## NbVZn$_{6}$ [P4/mmm], +1.5% biaxial strain in the (001) plane
SevenNet-0 (machine-learned potential) results
V/N: 15.0 Å3/atom

## TiMn5Sn2 [Amm2], +3% biaxial strain in the (100) plane
PET-OMat-S (machine-learned potential) results
V/N: 15.4 Å3/atom

## CaMgF$_{4}$ [Cmc2$_{1}$]
PET-MAD-S 1.6+D3(BJ) (machine-learned potential) results
V/N: 12.1 Å3/atom

## In5Al2Sb7 [R3m]
MACE-MPA-0 (machine-learned potential) results
V/N: 34.3 Å3/atom

## Ti$_{6}$CN$_{5}$ [C2/m]
PET-OMAD-S (machine-learned potential) results
V/N: 9.4 Å3/atom

## SnMo$_{3}$S$_{8}$ [Imm2]
GFN1-xTB (tight binding) results
remark: doubtful: it relaxed to a cell whose proportions differ from the given one's by over 8%
V/N: 18.1 Å3/atom

## cubic perovskite BaRuO3 [Pm-3m]
DFT-PBEsol results
V/N: 12.6 Å3/atom
measured: BaRuO3 (R-3m): volume 13.78 Å³/atom (diffraction)

## Y$_{4}$OsCo$_{6}$Sn$_{6}$ [Im$\bar{3}$m]
DFT-PBE results
V/N: 18.6 Å3/atom

## ordered CdS$_{0.5}$Te$_{0.5}$ [P3m1]
PBE+D4 results
V/N: 29.7 Å3/atom

## MgGa$_{2}$S$_{4}$ [Cccm]
PET-OMat-S (machine-learned potential) results
V/N: 20.7 Å3/atom
measured: MgGa2S4 (C2/c): volume 20.81 Å³/atom (diffraction)

## tetragonal SrC2 [I4/mmm], +3% uniaxial strain along [110]
PBEsol+D4 results
V/N: 18.6 Å3/atom
measured: unstrained SrC2 (I4/mmm): volume 19.09 Å³/atom (diffraction)

## ZrSiO$_{4}$ [Cmmm], at 6 GPa
DFT-PBEsol results
V/N: 10.1 Å3/atom
measured: ZrSiO4 (I41/amd) at ambient pressure: volume 10.99 Å³/atom (diffraction)